First-principles data

We ran r2SCAN+rVV10 on beta-In₂Se₃ (space group R-3m, #166) (remark: doubtful) and found that its electronic density of states near the Fermi level (within about 0.2 eV) is 0.052 states/eV per atom.
We ran DFT-HSE06 on trigonal TiTl₂F₆ (space group P-3m1, #164) and found that its calculated direct band gap is 5.045 eV.
We ran GFN1-xTB (tight binding) on trigonal MoWS₃Se (space group P3m1, #156) (remark: doubtful: it relaxed to a cell whose proportions differ from the given one's by over 8%) and found that its harmonic mean of the directional hole effective masses is 0.670 m0.
When cubic perovskite ZrSrO₃ (at 5 GPa, starting from Pmmm) is calculated with r2SCANh, the calculated band gap E_g is 4.84 eV.
When monoclinic PtCo₂Ir (space group C2/m, #12) (ε_biax = -1% in the (001) plane) is calculated with DFT-PBEsol, the largest Pt–ligand distance in the first coordination shell is 2.660 Å and the strain along the (001) plane normal is 0.766 %.
We ran WC on orthorhombic Zr₂SrPbO₆ (space group Amm2, #38) and found that its harmonic mean of the directional hole effective masses is 1.459 m0.
When WAsI (space group P-6m2) is calculated with rev-vdW-DF2, the lattice parameter along the a axis is 3.392 Å, the length of lattice vector c is 12.96 Å, the crystal density is 9.918 g/cm³ and the mean nearest-neighbour (NN) spacing is 2.690 Å.
When cubic ZrLu₃S₄ (space group Pm-3m, #221) is calculated with DFT-r2SCAN, the atomic volume is 18.9 Å3/atom.
When cubic BiTiO₃ (space group Pm-3m, #221) is calculated with DFT-PBEsol, the formation enthalpy is -2.06 eV atom⁻¹.
When cubic Ga₄PN₃ (space group P-43m, #215) (under 15 GPa pressure) is calculated with GFN1-xTB (tight binding) (remark: without LO-TO splitting), the highest phonon wavenumber at q = 0 (without LO–TO splitting) is 489 cm⁻¹.
In experiments on unstrained RuLa2LiO6 (P21/c), the ordered moment is 2.2 μB (for Ru, give or take 0.2, by neutron diffraction). When double perovskite RuLa₂LiO₆ (ε_biax = -1.5% in the (010) plane) is calculated with vdW-DF2, the harmonic mean of the directional hole effective masses is 2.335 m0 and the maximum local spin moment is 1.792 Bohr magnetons.
We ran DFT-PBEsol on MnFeCo (space group I4mm) (-2% uniaxial strain along [100]) (remark: doubtful) and found that its length of lattice vector c is 8.593 Å.